First-principles data

When manganese cadmium telluride (MnCdTe2) [R3m] (at 2 GPa) is calculated with GGA-PBEsol (remark: not the ground state), the net magnetic moment μ is 1.25 μ_B/atom.
Experimentally, CoPt (P4/mmm) has a net moment of 1.2 μB/atom. When L11 CoPt [R-3m] is calculated with MS2, the net magnetic moment μ is 1.06 μ_B/atom.
Experimentally, LaCo2P2 (I4/mmm) has a net moment of 0.184 μB/atom (at 2 K, from Arrott plots of the magnetisation, on a single crystal). We ran WC on ThCr2Si2-type LaCo2P2 (FM spin arrangement) and found that its net magnetic moment μ is 0.17 μ_B/atom.
We ran GGA-PBEsol on MnCoNi6 [R-3m] and found that its net magnetic moment μ is 1.01 μ_B/atom.
We ran PBE+U on lithium lutetium vanadium oxide (Li3LuV4O12) [P1] and found that its net magnetic moment μ is 0.10 μ_B/atom.
When niobium nickel boride (Nb4Ni2B) [Fd-3m] is calculated with GGA-PBE, the net magnetic moment μ is 0.00 μ_B/atom.
When VPF [Cmmm] is calculated with GGA-PBEsol (remark: not the ground state), the net magnetic moment μ is 0.37 μ_B/atom.
Experiment gives Co (P63/mmc) a saturation moment per atom of 1.72 μB (single crystal, Magnetization curves down to 2.4 K). When Co [I4/mmm] is calculated with DFT-LDA, the net magnetic moment μ is 1.70 μ_B/atom.
When Fe0.5Ni0.5 (alloy, Fm-3m) is measured, the saturation moment per atom is 1.65 μB (magnetisation). When L10 NiFe [P4/mmm] (started as Cmmm) is calculated with GGA-PBE, the net magnetic moment μ is 1.62 μ_B/atom.
Experiment gives CoFe (Pm-3m) a saturation moment per atom of 2.42 μB (magnetization). When B2 CoFe [Pm-3m] is calculated with r²SCAN, the net magnetic moment μ is 2.43 μ_B/atom.
We ran GGA-PBE on cubic perovskite CaRuO3 (remark: not the ground state; doubtful) and found that its net magnetic moment μ is 0.34 μ_B/atom.
When CdMnTi2O6 [R3] (+1.2% shear strain between [11-20] and [0001]) is calculated with GGA-PBE, the net magnetic moment μ is 0.50 μ_B/atom.
When lithium chromium oxide (LiCr3O8) [Pnnm] (FM spin arrangement) is calculated with B3LYP, the net magnetic moment μ is 0.25 μ_B/atom.
We ran GGA-PBE on europium calcium manganese phosphide (EuCaMn4P4) [P2/m] (-0.8% isotropic strain within the (001) plane) and found that its net magnetic moment μ is 1.46 μ_B/atom.
When lanthanum iron selenide (LaFeSe3) [Pm-3m] is calculated with SCAN, the net magnetic moment μ is 0.68 μ_B/atom.
When CaFeCO2 [P4/mmm] (on the lattice of SrFeCO2) is calculated with LAK, the net magnetic moment μ is 0.38 μ_B/atom.